Computed values

[r2SCAN+rVV10] Cd14SnTe16 (space group P-42m): calculated E_g = 1.1 eV
[r2SCAN] KLa2AlTa2O10 (space group C2/c): ΔH_f = -3.3 eV per atom
[r2SCAN] (10-13) Hf2Zr6N surface (space group P-3m1): electron work function = 3.8 eV
[r2SCAN] Ta2PtC (space group P63/mmc), (10-10) surface: electron work function = 4.2 eV
[r2SCAN+U] Ag4MoO5 (space group I-4): magnetization M = 0.0 μB per atom
[r2SCAN] Bi4Ti3O12 (space group I-43d): D_calc = 6.19 g/cm3, energy above the convex hull of competing phases = 34 meV per atom, atomization energy per atom = 5.27 eV per atom [experiment: Bi4Ti3O12 (phase not stated): density 7.85 g/cm³ (298 K, orthorhombic crystals)]
[r2SCAN] YBi3O6 (space group Fmm2): calculated E_g = 2.4 eV
[r2SCAN] HfIr5Ga2 (space group P4/mmm): shear elastic modulus = 140 GPa, modulus of elasticity = 359 GPa
[evGW0] SrCaBe2O4 (space group Pc): calculated E_g = 7.8 eV
[r2SCAN+rVV10] GdTaO4 (space group P2/c): magnetization M = 0.0 μB per atom [experiment: GdTaO4 (C2/c): saturation moment per atom 1.147 μB (powder, saturating magnetisation at 2 K and 9 T)]
[HSE06] CaThN2 (space group I41/amd): calculated direct band gap = 1.92 eV, calculated fundamental gap including spin–orbit effects = 1.55 eV
[r2SCAN] (310) ScAg3Hg4 surface (space group Im-3m): surface formation energy = 0.7 J m⁻²
[r2SCAN+rVV10] kesterite Cu2ZnSiTe4: D_calc = 5.79 g/cm3, energy above the convex hull of competing phases = 8 meV per atom, atomization energy per atom = 3.29 eV per atom [experiment: Cu2ZnSiTe4 (tetragonal): density 5.795 g/cm³ (from X-ray cell)]
[HSEsol] InGaTeO6 (space group P321): calculated direct band gap = 3.29 eV, calculated fundamental gap including spin–orbit effects = 3.29 eV, D_calc = 6.90 g/cm3, energy above the convex hull of competing phases = 19 meV per atom
[r2SCAN] ZrTaN3 (space group P63cm): volume = 12 A^3/atom
[r2SCAN] Bi16Ti14RuWO56 (space group C2): calculated E_g = 0.5 eV
[HSE06] Na2CdSiS4 (space group I-42m): calculated direct band gap = 3.54 eV, calculated fundamental gap including spin–orbit effects = 2.95 eV, D_calc = 2.69 g/cm3, energy above the convex hull of competing phases = 51 meV per atom
[r2SCAN] Ti4ON (space group P-3m1): ΔH_f = -1.7 eV per atom
[r2SCAN] NaY3Si4 (space group Pmmn): D_calc = 3.77 g/cm3, energy above the convex hull of competing phases = 16 meV per atom, atomization energy per atom = 4.70 eV per atom, N(E_F) = 0.43 per eV per atom
[r2SCAN] K5Mo2O8(OH)·H2O (space group P21/m): ΔH_f = -2.0 eV per atom
[r2SCAN+rVV10] Hf6Ge7Se7 (space group C2/m): volume = 19 A^3/atom
[r2SCAN+rVV10] Mg4Se3S (space group P-43m), (331) surface: surface formation energy = 0.8 J m⁻²
[r2SCAN] HfZr3O8 (space group P-4m2): magnetization M = 0.0 μB per atom
[r2SCAN] Tl2Sc5N4 (space group P-3m1): magnetization M = 0.0 μB per atom
[HSE06] RbB4CN3 (space group Pccn): calculated direct band gap = 2.43 eV, calculated fundamental gap including spin–orbit effects = 1.89 eV
[PBEsol] ScNbN2 (space group R-3m): volume = 11 A^3/atom
[HSE06] NbO2 (space group I41/a): K_HSE06 = 235 GPa, shear modulus (HSE06) = 96 GPa, Young's modulus calculated with HSE06 = 253 GPa [experiment: NbO2 (distorted rutile (alpha), I41/a): bulk modulus 236 GPa (single crystal, ultrasonic measurements); NbO2 (tetragonal, I41/a): shear modulus 97.7 GPa (298 K, Hill average from single-crystal constants, ultrasonic pulse)]
[r2SCAN+rVV10] AgCd2AlSe4 (space group I-42m): magnetization M = 0.0 μB per atom
[r2SCAN] YGaSn2 (space group Pmma), non-spin-polarized: D_calc = 6.66 g/cm3, atomization energy per atom = 3.64 eV per atom, N(E_F) = 0.495 per eV per atom
[r2SCAN+rVV10] PbS3 (space group P-421m): D_calc = 5.73 g/cm3, energy above the convex hull of competing phases = 86 meV per atom, atomization energy per atom = 3.33 eV per atom
[r2SCANh] rutile TiO2 (space group P42/mnm): volume = 10 A^3/atom [experiment: volume 10.41 Å³/atom (diffraction)]
[r2SCAN+rVV10] NaInS2 (space group R-3m): volume = 21 A^3/atom [experiment: volume 20.76 Å³/atom (diffraction)]